formula & space group & case & method & result & experiment \\
\hline
rhombohedral S8 Sn3 Ti1 & R$\bar{3}$m, No. 166 & biaxial ε$_∥$ = +2%, (11$\bar{2}$0) plane & PBEsol0 & calculated E$_g$^dir 2.023 eV & - \\
trigonal Al1 B5 N6 & P3m1, No. 156 & - & r2SCAN meta-GGA & calculated E$_g$^dir 5.193 eV & - \\
orthorhombic Ba1 F4 Mg1 & Cmcm, No. 63 & - & SCAN0 & calculated E$_g$^dir 10.46 eV & Ba1 F4 Mg1 (Cmc21): optical gap = 9.5 eV (absorption onset from transmission and excitation spectra) \\
ε-InSe & - & +1.2% [11$\bar{2}$0] uniaxial strain & HSE12s & calculated E$_g$^dir 1.172 eV & unstrained InSe (P-6m2): band gap = 1.31 eV (4 K, near-band-edge photoluminescence peak) \\
monoclinic Ga2 O7 Si2 & C2/m, No. 12 & -2.4% [001] uniaxial strain & DFT (PBEsol) & calculated E$_g$^dir 3.659 eV & - \\
3R-WS$_2$ & R3m, No. 160 & +1.5% shear, axes [1$\bar{1}$00] and [11$\bar{2}$0] & HSE06+D3 & calculated E$_g$^dir 2.426 eV; reciprocal of the direction-averaged inverse hole effective mass 0.651 m_e; energy difference ΔE with respect to the unstrained lattice 1.065 meV atom⁻¹; stress in shear 1.552 GPa & WS2 (single-layer 2H, P63/mmc): hole mass = 0.45 m_e (monolayer, doped, 85 K, ARPES); unstrained WS2 (3R, R3m): smallest direct gap = 2.06 eV (77 K, A exciton transition energy, exciton binding not added) \\
monoclinic Al1 Cl6 In1 & C2/c, No. 15 & - & HSE06+D3(BJ) & calculated E$_g$^dir 5.223 eV & - \\
gamma-TeO2 & P212121 & +2% uniaxial strain along [001] & HSE06 hybrid DFT & calculated E$_g$^dir 4.633 eV; median optical transition energy E$_{med}$ 8.257 eV; energy difference ΔE with respect to the unstrained lattice 0.327 meV atom⁻¹; stress along the uniaxial loading direction (positive for tension) 0.328 GPa & unstrained TeO2 (alpha-TeO2 (paratellurite), P41212): smallest direct gap = 3.79 eV (powder, diffuse reflectance spectroscopy) \\
tetragonal Ag1 Al1 Te2 & I$\bar{4}$2d, No. 122 & - & DFT (PBEsol) & calculated E$_g$^dir 1.095 eV & band gap = 2.27 eV \\
triclinic C$_6$H$_7$IO$_3$ & P1, No. 1 & - & TPSSh & calculated E$_g$^dir 5.047 eV & - \\
β-PbO$_2$ & P4$_2$/mnm, No. 136 & biaxial ε$_∥$ = +1%, (001) plane & HSE06 hybrid DFT & calculated E$_g$^dir 0.209 eV; median optical transition energy E$_{med}$ 5.276 eV & - \\
rhombohedral Cs1 Rh1 S2 & R3m, No. 160 & - & DD-r2SCANH & calculated E$_g$^dir 2.308 eV & - \\
monoclinic As2 O8 Pb1 Ti1 & C2/m, No. 12 & biaxial ε$_∥$ = +4.5%, (010) plane & LC-ωPBE & calculated E$_g$^dir 9.899 eV & - \\
rhombohedral Ag3 As2 Cs1 Rb2 & R$\bar{3}$m, No. 166 & biaxial ε$_∥$ = -1.5%, (0001) plane & DD-RSH-CAM & calculated E$_g$^dir 2.312 eV & - \\
Ti3Br2Cl4 & P3m1 & - & HSE06+D3 & calculated E$_g$^dir 0.916 eV & - \\
trigonal Be2 Pb2 S1 Se3 & P3m1, No. 156 & - & r2SCAN meta-GGA & calculated E$_g$^dir 0.953 eV & - \\